Simulation summary

crystal; space group; system; functional; remark; result; lab value
NiCoLaP₂; I4̄m2; -1% equibiaxial strain in (001); r2SCAN meta-GGA; doubtful: two programs disagree under PBEsol; unit-cell parameter c 11.28 angstrom; -
Rb3TlCl4; I4/mmm; -; mTASK; -; harmonic mean of the directional hole effective masses 0.813 mₑ; -
HgCd₃S₂Te₂; P3m1; -; OFR2; -; volume per atom 30 Å3/atom; -
Zr6HfAl; P-6m2; -; rev-vdW-DF2; -; formation energy -0.1 eV atom⁻¹; -
Ta2CuAl; I4/mmm; -; r2SCAN meta-GGA; -; "DOS near EF (about ±0.2 eV) 0.406 states/eV per atom; mean Fermi velocity ⟨vF⟩ 5.493 10⁵ m/s; orientationally averaged unscreened plasma frequency 5.425 eV; ωp (basal plane) 6.278 eV; orientation-averaged ρλ product 11.18 10⁻¹⁶ Ω m²; in-plane ρ0 × λ (⊥ c) 8.527 10⁻¹⁶ Ω m²"; -
zinc-blende AlAs; F-43m; +3% uniaxial strain along [110]; r2SCAN meta-GGA; -; static εr 10; unstrained AlAs (zincblende, F-43m): static permittivity 10
epsilon-FeSi; P2₁3; -; HSE06 hybrid DFT; -; calculated min. direct gap 1.515 eV; smallest direct gap 0.07 eV (cubic FeSi (B20), single crystal, 7 K, spectroscopic ellipsometry)
Zn₄Be₂S₂Te₃Se; C2; -; r²SCAN+D3(BJ); -; harmonic mean of the directional hole effective masses 0.322 mₑ; -